{"compound": "ScCu2", "space_group": "I4/mmm", "method": "r2SCAN0", "volume [Å³ per atom]": 14.9}
{"compound": "AlB2-type CrB2", "experiment": "volume = 7.82 Å³/atom (diffraction)", "method": "r2SCAN+rVV10", "volume [Å³ per atom]": 7.8}
{"compound": "monoclinic Na2Ti3O7", "space_group": "P2_1/m, No. 11", "experiment": "volume = 12.16 Å³/atom (diffraction)", "method": "PBE0", "volume [Å³ per atom]": 12.1}
{"compound": "tetragonal Bi2O2Se", "space_group": "I4/mmm, No. 139", "experiment": "volume = 18.49 Å³/atom (diffraction)", "method": "DFT-PBE", "volume [Å³ per atom]": 19.1}
{"compound": "orthorhombic K2AgVS4", "space_group": "Fddd, No. 70", "experiment": "volume = 26.18 Å³/atom (diffraction)", "method": "vdW-DF-cx", "volume [Å³ per atom]": 25.3}
{"compound": "post-perovskite CaIrO3", "experiment": "volume = 11.34 Å³/atom (298 K, diffraction)", "method": "revTPSS", "volume [Å³ per atom]": 11.3}
{"compound": "hexagonal Laves phase YOs2", "method": "r2SCANh", "volume [Å³ per atom]": 17.8}
{"compound": "orthorhombic Co2Si", "experiment": "volume = 10.89 Å³/atom (diffraction)", "method": "PBE0", "volume [Å³ per atom]": 10.9}